Benchmark for ErMn6Sn6 (P6/mmm)

Lattice constant c: calculated: PBE 8.972 Å | lab: 8.97 Å (hexagonal, ferrimagnetic, single crystal, 5 K, single-crystal neutron diffraction); 9.007 Å
Lattice constant a: calculated: PBE 5.443 Å | lab: 5.493 Å (hexagonal, ferrimagnetic, single crystal, 5 K, single-crystal neutron diffraction); 5.52 Å